Simulation summary

Q: What does r2SCAN meta-GGA give for BaCdGa (space group No. 194) (remark: without LO-TO splitting)?
A: The highest phonon wavenumber at q = 0 (without LO–TO splitting) is 138 1/cm.

Task: estimate the PET-OMat-S (machine-learned potential) result for Hg<sub>4</sub>SSe<sub>2</sub>Te (space group No. 156) (remark: without LO-TO splitting).
Answer: highest phonon wavenumber at q = 0 (without LO–TO splitting) 231 1/cm

Task: estimate the DFT-LDA result for CsRb<sub>2</sub>Br<sub>3</sub> (space group No. 164) (remark: without LO-TO splitting).
Answer: highest phonon wavenumber at q = 0 (without LO–TO splitting) 116 1/cm

Q: What does HSE06 hybrid DFT give for Ag<sub>4</sub>CuAu<sub>3</sub>As<sub>4</sub> (space group No. 121) (remark: without LO-TO splitting)?
A: The highest phonon wavenumber at q = 0 (without LO–TO splitting) is 192 1/cm.

Task: estimate the DFT-LDA result for VAu (space group No. 129) (remark: doubtful; without LO-TO splitting).
Answer: highest phonon wavenumber at q = 0 (without LO–TO splitting) 232 1/cm

Task: estimate the PET-MAD-S 1.6 (machine-learned potential) result for chalcopyrite CuInS<sub>2</sub> (remark: without LO-TO splitting).
Answer: highest phonon wavenumber at q = 0 (without LO–TO splitting) 316 1/cm
In experiments on CuInS2 (I-42d), the highest zone-centre phonon is 328 cm⁻¹ (infrared spectroscopy).

Task: estimate the r2SCAN meta-GGA result for NiCr<sub>2</sub>SnO<sub>6</sub> (space group No. 146) (remark: without LO-TO splitting).
Answer: highest phonon wavenumber at q = 0 (without LO–TO splitting) 651 1/cm

Task: estimate the GGA-PBEsol result for Sr<sub>2</sub>Au (space group No. 58) (-1.2% biaxial strain parallel to (010)) (remark: without LO-TO splitting).
Answer: highest phonon wavenumber at q = 0 (without LO–TO splitting) 133 1/cm

Task: estimate the MACE-MPA-0+D3(BJ) (machine-learned potential) result for MgSiPSb (space group No. 24) (cell parameters taken from MgSiPAs) (remark: without LO-TO splitting).
Answer: highest phonon wavenumber at q = 0 (without LO–TO splitting) 525 1/cm

Q: What does r2SCAN meta-GGA give for TiV<sub>3</sub>O<sub>6</sub> (space group No. 146) (remark: without LO-TO splitting)?
A: The highest phonon wavenumber at q = 0 (without LO–TO splitting) is 577 1/cm.

Q: What does HSE06 hybrid DFT give for Ta<sub>2</sub>NbRh<sub>9</sub> (space group No. 164) (remark: without LO-TO splitting)?
A: The highest phonon wavenumber at q = 0 (without LO–TO splitting) is 269 1/cm.

Task: estimate the GGA-PBEsol result for BaCF (space group No. 12) (+2.4% biaxial strain parallel to (001)) (remark: without LO-TO splitting).
Answer: highest phonon wavenumber at q = 0 (without LO–TO splitting) 1860 1/cm

Q: What does PET-MAD-S 1.6 (machine-learned potential) give for SrCuGe (space group No. 194) (remark: without LO-TO splitting)?
A: The highest phonon wavenumber at q = 0 (without LO–TO splitting) is 208 1/cm.

Q: What does r2SCAN+D3(BJ) give for PtSSe (space group No. 12) (+1.2% biaxial strain parallel to (100)) (remark: without LO-TO splitting)?
A: The highest phonon wavenumber at q = 0 (without LO–TO splitting) is 333 1/cm.

Q: What does r2SCAN meta-GGA give for GeSn (space group No. 53) (remark: without LO-TO splitting)?
A: The highest phonon wavenumber at q = 0 (without LO–TO splitting) is 264 1/cm.

Q: What does MACE-MPA-0 (machine-learned potential) give for CoNi<sub>3</sub>Mn<sub>2</sub> (space group No. 156) (remark: without LO-TO splitting)?
A: The highest phonon wavenumber at q = 0 (without LO–TO splitting) is 280 1/cm.

Q: What does PET-OMat-S (machine-learned potential) give for TaVIr2O8 (space group Immm) (-0.5% biaxial strain in the (001) plane) (remark: without LO-TO splitting)?
A: The highest phonon wavenumber at q = 0 (without LO–TO splitting) is 804 1/cm.

Q: What does PET-OMat-S (machine-learned potential) give for Nb3Zn (space group Pm-3m) (remark: without LO-TO splitting)?
A: The highest phonon wavenumber at q = 0 (without LO–TO splitting) is 232 1/cm.

Task: estimate the HSE06 hybrid DFT result for Rb<sub>2</sub>GeF<sub>2</sub>Cl<sub>4</sub> (space group No. 12) (remark: without LO-TO splitting).
Answer: highest phonon wavenumber at q = 0 (without LO–TO splitting) 602 1/cm

Q: What does GFN1-xTB (tight binding) give for rock-salt GaN (space group No. 225) (-3% equibiaxial strain in (111), other strain components zero) (remark: without LO-TO splitting)?
A: The highest phonon wavenumber at q = 0 (without LO–TO splitting) is 159 1/cm.
As measured, unstrained GaN (F-43m) has a highest zone-centre phonon of 552 cm⁻¹.

Q: What does r2SCAN meta-GGA give for rock-salt MgSe (space group No. 225) (uniaxial [111] strain of -3%) (remark: without LO-TO splitting)?
A: The highest phonon wavenumber at q = 0 (without LO–TO splitting) is 192 1/cm.

Task: estimate the MACE-MPA-0+D3(BJ) (machine-learned potential) result for ZnIn<sub>2</sub>SiN<sub>4</sub> (space group No. 121) (remark: without LO-TO splitting).
Answer: highest phonon wavenumber at q = 0 (without LO–TO splitting) 756 1/cm

Q: What does PET-OMat-S (machine-learned potential) give for Au2AgNiIn2 (space group C2) (+1% biaxial strain in the (010) plane) (remark: without LO-TO splitting)?
A: The highest phonon wavenumber at q = 0 (without LO–TO splitting) is 202 1/cm.

Q: What does GGA-PBEsol give for TeO<sub>3</sub> (space group No. 167) (under 2 GPa) (remark: without LO-TO splitting)?
A: The highest phonon wavenumber at q = 0 (without LO–TO splitting) is 806 1/cm.

Q: What does GGA-PBEsol give for MgZn<sub>2</sub>CdTe<sub>4</sub> (space group No. 6) (remark: without LO-TO splitting)?
A: The highest phonon wavenumber at q = 0 (without LO–TO splitting) is 259 1/cm.

Task: estimate the GGA-PBEsol result for PdTe<sub>5</sub> (space group No. 10) (strained +5.4% in shear between [100] and [010]) (remark: without LO-TO splitting).
Answer: highest phonon wavenumber at q = 0 (without LO–TO splitting) 179 1/cm

Q: What does GGA-PBEsol give for Sr<sub>2</sub>Li<sub>2</sub>HfSe<sub>5</sub> (space group No. 12) (-1.5% equibiaxial strain in (001), other strain components zero) (remark: without LO-TO splitting)?
A: The highest phonon wavenumber at q = 0 (without LO–TO splitting) is 443 1/cm.

Q: What does r2SCAN meta-GGA give for LaAgGa2Al (space group I-4m2) (remark: without LO-TO splitting)?
A: The highest phonon wavenumber at q = 0 (without LO–TO splitting) is 264 1/cm.

Q: What does GGA-PBEsol give for KAgRbIrH<sub>6</sub> (space group No. 216) (remark: without LO-TO splitting)?
A: The highest phonon wavenumber at q = 0 (without LO–TO splitting) is 2254 1/cm.

Task: estimate the GGA-PBEsol result for LaMo<sub>2</sub>Si<sub>2</sub>C (space group No. 123) (remark: without LO-TO splitting).
Answer: highest phonon wavenumber at q = 0 (without LO–TO splitting) 550 1/cm

Task: estimate the GGA-PBEsol result for Cu<sub>2</sub>CdGeS<sub>2</sub>Se<sub>2</sub> (space group No. 5) (remark: without LO-TO splitting).
Answer: highest phonon wavenumber at q = 0 (without LO–TO splitting) 350 1/cm

Task: estimate the GGA-PBEsol result for TaTiSiC<sub>3</sub> (space group No. 156) (remark: without LO-TO splitting).
Answer: highest phonon wavenumber at q = 0 (without LO–TO splitting) 719 1/cm